First-principles data

crystal  symmetry  system  method  remark  result  lab value
CdMnTi2O6  R-3  R-3 order with 100% unlike pairs  r2SCAN  -  net spin moment 0.50 μ_B/atom  -
tetragonal BaPd2P2  P4/mmm, No. 123  -  r2SCAN  -  atomic volume 20.9 Å³/atom  -
rhombohedral Ti2Si3C3Sn2  R3m, No. 160  -  LDA  -  ΔE_f 0.28 eV per atom  -
Ti2TaVSi4  Pmm2  -  vdW-DF-cx  -  density of states within about 0.2 eV of the Fermi energy 0.520 states/eV per atom  -
hexagonal HfZrWC  P-6m2, No. 187  -  vdW-DF2  -  density of states within about 0.2 eV of the Fermi energy 0.900 states/eV per atom  -
tetragonal LaAlO3  I4/mcm, No. 140  +3% shear strain between [110] and [001]  r2SCAN  doubtful  directionally averaged hole effective mass (harmonic mean) 1.049 m0  -
honeycomb Na2IrO3  -  -  PBEsol  -  density of states within about 0.4 eV of the Fermi energy 0.480 states/eV per atom; spin polarization P close to the Fermi level -38.33 %; maximum site-projected spin moment 0.438 μB  ordered moment 0.22 μB (for Ir, at a low temperature, by neutron diffraction, on a single crystal)
trigonal ordered Ge0.75Sn0.25  P-3m1, No. 164  -1.6% biaxial strain in the (0001) plane  GFN1-xTB (tight binding)  -  min. optical phonon freq. at Γ (imag. as negative) 26.13 cm-1  -
monoclinic LaYTa2S8  Cm, No. 8  -  r2SCAN+rVV10  -  directionally averaged hole effective mass (harmonic mean) 2.216 m0  -
HfNb2N3  P-3m1  -  r2SCAN  -  density of states within about 0.2 eV of the Fermi energy 0.416 states/eV per atom  -
chalcopyrite ZnGeAs2  -  +1.5% uniaxial strain along [001], other dimensions held  PBE  -  mean nearest-neighbour distance 2.494 angstrom; shortest bond length from As to its first coordination sphere 2.494 angstrom; maximum distance from As to its first-shell neighbors 2.494 angstrom  -
orthorhombic K2VW5O18  Cmmm, No. 65  -  PBE+U  -  maximum site-projected spin moment 0.960 μB  -
trigonal HfZrVN3  P3m1, No. 156  -  PBE  doubtful  density of states within about 0.4 eV of the Fermi energy 0.517 states/eV per atom  -
orthorhombic MnPO4  Cmcm, No. 63  -  PBE  -  maximum distance from P to its first-shell neighbors 1.569 angstrom  -
monoclinic NbMo3C2N2  Pm, No. 6  -  BLYP  -  ΔE_f -0.45 eV per atom  -
monoclinic PtPd2NiSi4  Pm, No. 6  +1.5% biaxial strain in the (001) plane  PBE  -  atomic volume 14.7 Å³/atom  -
rhombohedral ordered Mg0.5Zn0.5O  R3m, No. 160  -  PBE+D4  -  ΔE_f -2.03 eV per atom  -
orthorhombic CsCu2Br3  Cmcm, No. 63  -  PBE  -  calculated band gap 1.70 eV  optical gap 3.89 eV (powder, photoluminescence excitation peak at room temperature)
CrTaC2  P4/mmm  -  PET-OMat-S (machine-learned potential)  without LO-TO splitting  highest optical phonon frequency at Γ 643 cm-1  -
orthorhombic Rh4NiGa2Sb  Pbam, No. 55  -  PBE  -  ΔE_f -0.40 eV per atom  -
tetragonal Sr2BiNbO6  P4/mmm, No. 123  -  LDA  -  density of states within about 0.2 eV of the Fermi energy 0.134 states/eV per atom  -
orthorhombic ordered CdSe0.5S0.5  Pmn21, No. 31  +1% biaxial strain in the (001) plane  Stillinger-Weber (force field)  -  atomic volume 26.5 Å³/atom  -
hexagonal LuAuGe  P63mc, No. 186  -0.5% uniaxial strain along [0001]  PBE  -  cell parameter a 4.452 angstrom; c-axis lattice parameter 7.135 angstrom; ρ 12.05 g/cm3; mean nearest-neighbour distance 2.751 angstrom; shortest bond length from Lu to its first coordination sphere 2.944 angstrom; maximum distance from Lu to its first-shell neighbors 3.567 angstrom  unstrained LuAuGe (P63mc): a = 4.378, c = 7.114 Å (X-ray diffraction)
rhombohedral WSSe  R3m, No. 160  -  LDA  -  atomic volume 18.3 Å³/atom  -
HfTi6C7  R-3m  -  GFN1-xTB (tight binding)  -  elastic stiffness coefficient c44 138.7 GPa; ν (Hill average) 0.266; aggregate compressional wave velocity V_P 8.193 km s⁻¹; shear sound speed (polycrystalline) 4.626 km s⁻¹; Debye temperature from elastic constants 709.1 K  -
cubic BaRuO3  -  on the lattice of BaFeO3  r2SCAN  -  spin polarization P close to the Fermi level -43.30 %  -
orthorhombic Sn2BiNbO6  Pmm2, No. 25  -  r2SCAN+rVV10  doubtful  directionally averaged hole effective mass (harmonic mean) 1.710 m0  -
alpha-GaPO4  P3121  +4.5% shear strain between [1-100] and [0001]  r2SCANh  doubtful: the step to a band edge, which was taken from another method's bands, may not hold here  calculated band gap 6.00 eV  unstrained GaPO4 (P3121): band gap 7.1 eV
orthorhombic tridymite (SiO2)  C2221  +2% biaxial strain in the (001) plane  PBE  without LO-TO splitting  highest optical phonon frequency at Γ 1214 cm-1  unstrained SiO2 (rutile (stishovite), P42/mnm): highest zone-centre phonon 967 cm⁻¹ (Raman scattering)
cubic NaGd3F10  Fm-3m, No. 225  -  PBE+U  -  cell parameter a 11.84 angstrom  -
orthorhombic FeCoPdNi  Pmmm, No. 47  +3.6% shear strain between [001] and [100]  PET-OMat-S (machine-learned potential)  -  strain energy E_s 5.620 meV per atom; stress in shear 4.076 GPa  -
monoclinic CuGaSSe  Cc, No. 9  -0.75% biaxial strain in the (001) plane  PET-OMat-S (machine-learned potential)  -  atomic volume 20.7 Å³/atom  -